Crystal & Space group & System & experiment & Theory & Remark & Result \\
\hline
Cl1 Mg1 P1 V1 & P4/mmm & -2.25% biaxial strain in (001), no Poisson relaxation & - & LDA (VWN) & - & highest spin magnetic moment among all atomic sites 2.362 μ_B \\
Ag1 Cr1 P2 Se6 & - & sheet & - & r2SCAN & - & highest spin magnetic moment among all atomic sites 2.982 μ_B \\
Bi1 Cr1 O5 Sn1 & C2/m & - & - & PBE+U & - & highest spin magnetic moment among all atomic sites 1.050 μ_B \\
rhombohedral CrBr3 & - & - & ordered moment 2.74 μB (rhombohedral layered, for Cr, 6 K, neutron powder diffraction) & vdW-DF2 & - & highest spin magnetic moment among all atomic sites 2.890 μ_B \\
As2 Fe2 K2 O9 & P-1 & - & - & PBE+U & - & highest spin magnetic moment among all atomic sites 4.190 μ_B \\
Mn2 Se1 Te1 & P-6m2 & +1% equibiaxial strain in (11-20) & - & LDA & - & highest spin magnetic moment among all atomic sites 4.179 μ_B; strain energy 1.363 meV/atom; average in-plane normal stress (+ tensile, − compressive) 1.177 GPa \\
Cr1 F4 Li2 O1 & Cmcm & - & - & r2SCAN & - & highest spin magnetic moment among all atomic sites 2.220 μ_B \\
Nb1 Se4 V1 & - & sheet & - & PBE & - & highest spin magnetic moment among all atomic sites 1.712 μ_B \\
Ag2 F6 Mn2 O1 & Fd-3m & - & - & PBE+U & - & highest spin magnetic moment among all atomic sites 4.430 μ_B \\
Co2MnNi3O8 & R-3m & - & - & r2SCAN & - & highest spin magnetic moment among all atomic sites 3.010 μ_B \\
Rb3CrBr6 & I4/mmm & at 4 GPa & - & AM05 & - & highest spin magnetic moment among all atomic sites 2.772 μ_B \\
O8 Ti3 V1 & P-4m2 & - & - & PBEsol & - & highest spin magnetic moment among all atomic sites 0.770 μ_B \\
Ba2 O6 Pb1 Ru1 & P4/mmm & - & - & PBE & - & highest spin magnetic moment among all atomic sites 1.808 μ_B \\
Ca1 Cr2 Ge2 & Fddd & - & - & PBE & - & highest spin magnetic moment among all atomic sites 2.530 μ_B \\
CrVO4-type PVO4 & Cmcm & FM ordering & PVO4 (Cmcm): ordered moment 0.8 μB (for V, at 2 K, by neutron diffraction, on a powder) & HSE06 & - & highest spin magnetic moment among all atomic sites 1.873 μ_B \\
Cs1 F6 Mn1 Na1 & F-43m & - & - & PBE+U & - & highest spin magnetic moment among all atomic sites 2.930 μ_B \\
rutile-type NiF2 & - & - & ordered moment 2 μB (rutile, for Ni) & PBEsol & - & highest spin magnetic moment among all atomic sites 1.584 μ_B \\
CuCo2O4 spinel & - & -0.8% equibiaxial strain in (001) & - & PBE & - & highest spin magnetic moment among all atomic sites 0.268 μ_B; strain energy 0.677 meV/atom; average in-plane normal stress (+ tensile, − compressive) -1.374 GPa \\
ScNiBO4 & Pmc21 & - & - & PBE+U & - & highest spin magnetic moment among all atomic sites 1.800 μ_B \\
Co2SeO4F2 & C2/c & - & - & r2SCAN & - & highest spin magnetic moment among all atomic sites 2.690 μ_B \\
Ga1 I1 Mn1 S2 & P2/m & using the MnGaSe2I cell parameters & - & PBE & - & highest spin magnetic moment among all atomic sites 4.444 μ_B \\
Cr1 Cs1 P2 Se7 & C2 & uniaxial ε_[100] = +1%, ε⊥ = 0 & - & PBE0 & - & highest spin magnetic moment among all atomic sites 3.159 μ_B \\
Cd4 Mn2 Se3 Te3 & Pm & -1.2% equibiaxial strain in (001) & - & PBE & - & highest spin magnetic moment among all atomic sites 4.306 μ_B; strain energy 2.091 meV/atom; average in-plane normal stress (+ tensile, − compressive) -0.886 GPa \\
cubic SrMnO3 & - & - & ordered moment 2.6 μB (cubic, for Mn, 77 K) & HSE03 & not the ground state & highest spin magnetic moment among all atomic sites 2.761 μ_B \\